With r2SCAN meta-GGA, we obtain for YAg2Ga2 [Fmmm] a volume of 20 Å³/atom.

Calculations on monoclinic In2O3 [C2/m] (-3% uniaxial strain parallel to [100]) with HSE06 hybrid DFT yield a volume of 12 Å³/atom. In the lab, unstrained In2O3 (R-3c) shows a volume of 12.61 Å³/atom (diffraction).

With GFN1-xTB (tight binding), we obtain for hexagonal SiGe [P6_3mc] a volume of 23 Å³/atom.

With r2SCAN meta-GGA, we obtain for tetragonal Sc2GaAlN4 [P4/mmm] (+2.4% isotropic strain within the (001) plane) a volume of 11 Å³/atom.

Calculations on NaLi2BiI6 [R3] with WC yield a volume of 35 Å³/atom.

Calculations on CN [Pnnm] with r2SCAN+D3(BJ) yield a volume of 6 Å³/atom.

Calculations on Zn4Te3Se [P-43m] with Stillinger-Weber (force field) yield a volume of 27 Å³/atom.

With HISS, we obtain for Nb3Co [Fm-3m] a volume of 16 Å³/atom.

With BLYP, we obtain for tetragonal Co2HfSi2 [I4/mmm] (-1.5% isotropic strain within the (100) plane) a volume of 14 Å³/atom.

Calculations on TaAgZn2 [P4mm] with r2SCAN+SOC yield a volume of 16 Å³/atom.

With CHGNet 0.3.0 (machine-learned potential), we obtain for triclinic PbBiVO5 [P-1] (pressurized to 7.5 GPa) a volume of 14 Å³/atom.

Calculations on orthorhombic CdBe4S2Se3 [Imm2] (-1.5% uniaxial strain parallel to [010]) with DFT-LDA yield a volume of 17 Å³/atom.